Formula	Symmetry	Case	experiment	Functional	Remark	Result
Pb<sub>4</sub>Mg<sub>2</sub>Se<sub>5</sub>Te	P-3m1, #164	-	-	PBEsol	-	calculated energy gap 0.25 eV
CrFe	Pmma	-	Fe0.5Cr0.5 (alloy, Im-3m): saturation moment per atom 0.93 μB (saturation magnetisation at 0 K)	mBEEF	doubtful	net magnetization 0.38 μB/atom
C<sub>2</sub>H<sub>14</sub>F<sub>4</sub>O<sub>5</sub>SZr	P-1, #2	-	volume 9.93 Å³/atom (293 K, diffraction)	rVV10	-	volume 9.4 Å³/atom
C<sub>10</sub>H<sub>8</sub>N<sub>2</sub>O<sub>2</sub>Te	P-1, #2	-	-	rVV10	-	formation energy -0.10 eV per atom
Ag2InGaS4	P-3m1	-	-	HSEsol	-	calculated E<sub>g</sub>^dir 1.875 eV
BaCa<sub>2</sub>Ga<sub>4</sub>	Immm, #71	-	-	r²SCAN	-	volume 27.9 Å³/atom
Hf<sub>2</sub>ZrNiSi<sub>4</sub>	Pmm2, #25	-	-	r²SCAN	-	D(E) averaged from about 0.2 eV below to about 0.2 eV above E<sub>F</sub> 0.337 states/eV per atom
IrAsF<sub>6</sub>	R-3, #148	-	-	PBEsol	without LO-TO splitting	maximum zone-center phonon frequency (no LO-TO splitting) 550 cm-1
TiCo<sub>2</sub>IrSi<sub>5</sub>	P3m1, #156	-	-	LDA	-	D(E) averaged from about 0.2 eV below to about 0.2 eV above E<sub>F</sub> 0.551 states/eV per atom
TaTi<sub>3</sub>C<sub>2</sub>Ge<sub>2</sub>	Pmm2, #25	+1.6% uniaxial strain along [001]	-	WC	-	calculated energy gap 0.00 eV
LaPd<sub>5</sub>Al<sub>4</sub>	P4/mmm, #123	-	-	PBEsol	-	compression modulus 142 GPa
Ca<sub>3</sub>Au<sub>2</sub>Zn<sub>2</sub>Sb<sub>4</sub>	P-3m1, #164	-2.4% biaxial strain in the (0001) plane	-	PBEsol	-	volume 24.3 Å³/atom
ZrSc<sub>2</sub>Pt<sub>3</sub>Hg<sub>3</sub>	Amm2, #38	-	-	PET-OMAD-S (machine-learned potential)	-	lowest optical phonon frequency at Γ (imaginary shown as negative) 51.96 cm-1
W<sub>3</sub>NbS<sub>7</sub>Se	-	atomically thin sheet	-	WC	-	D(E) averaged from about 0.2 eV below to about 0.2 eV above E<sub>F</sub> 0.333 states/eV per atom
Pd<sub>5</sub>AuBi<sub>4</sub>	Immm, #71	at 8 GPa	-	BEEF-vdW	-	D(E) averaged from about 0.2 eV below to about 0.2 eV above E<sub>F</sub> 0.444 states/eV per atom
Sn<sub>2</sub>H<sub>2</sub>Cl<sub>4</sub>	P2<sub>1</sub>/c, #14	-	-	PBE0-1/3	-	calculated E<sub>g</sub>^dir 5.780 eV
Fe2Ga2O5	P-3m1	no spin	-	HSE06	doubtful: it includes the strain energy of another functional's geometry	relative energy vs. the run started from ferromagnetic order 1635 meV per Fe atom
WMo<sub>2</sub>S<sub>5</sub>Te	P3m1, #156	-	-	r²SCAN+D3(BJ)	without LO-TO splitting	maximum zone-center phonon frequency (no LO-TO splitting) 464 cm-1
SrTa<sub>4</sub>O<sub>11</sub>	P6<sub>3</sub>22, #182	-	volume 13.05 Å³/atom (295 K, diffraction)	r²SCAN	-	volume 13.2 Å³/atom
FeGaI<sub>6</sub>	Cm, #8	at 0.5 GPa	-	HSE06+D3	-	volume 43.1 Å³/atom
NbVO<sub>5</sub>	P4/nmm, #129	+2% uniaxial strain along [001], other dimensions held	-	HSE06	-	calculated energy gap 3.06 eV
La<sub>4</sub>Rh<sub>4</sub>InPb	C2/m, #12	-	-	r²SCAN	-	D(E) averaged from about 0.2 eV below to about 0.2 eV above E<sub>F</sub> 0.662 states/eV per atom
RuCu<sub>2</sub>	Cmcm, #63	-	-	r²SCAN-L	-	volume 12.7 Å³/atom
PtNO<sub>2</sub>F<sub>6</sub>	Cmmm, #65	at 4 GPa	-	r²SCAN+D3(BJ)	-	calculated energy gap 0.00 eV
Zn3Cd2SeSTe3	Cm, no. 8	Cm configuration, 56% heteroatomic pairs	-	HSE06	-	calculated energy gap 1.03 eV
In<sub>2</sub>GaBNP<sub>3</sub>	P1, #1	+2% biaxial strain in the (010) plane, other dimensions held	-	evGW@r²SCAN	-	calculated energy gap 0.64 eV
ordered Ta<sub>0.1</sub>Nb<sub>0.9</sub>	P4/mmm, #123	-1% biaxial strain in the (001) plane	-	GFN1-xTB (tight binding)	-	strain energy per atom 1.385 meV per atom; ⟨σ<sub>∥</sub>⟩ (tension positive) -1.446 GPa
ZrGa<sub>12</sub>	Fm-3m, #225	-	-	PBEsol	without LO-TO splitting	maximum zone-center phonon frequency (no LO-TO splitting) 320 cm-1
Pb<sub>2</sub>FeNbO<sub>6</sub>	Fm-3m, #225	-	-	MS1	not the ground state; doubtful: the cell isn't fully relaxed	net magnetization 0.10 μB/atom
C3H5NTe2	P-1	at 2 GPa	-	HSE06+D3	-	calculated energy gap 2.55 eV
TaAgGa<sub>2</sub>	P4/mmm, #123	on the lattice of TaCuGa2	-	PBEsol	-	compression modulus 228 GPa
ZnInGaSe<sub>3</sub>Te	P1, #1	+1.2% uniaxial strain along [100]	-	PBEsol	-	volume 27.0 Å³/atom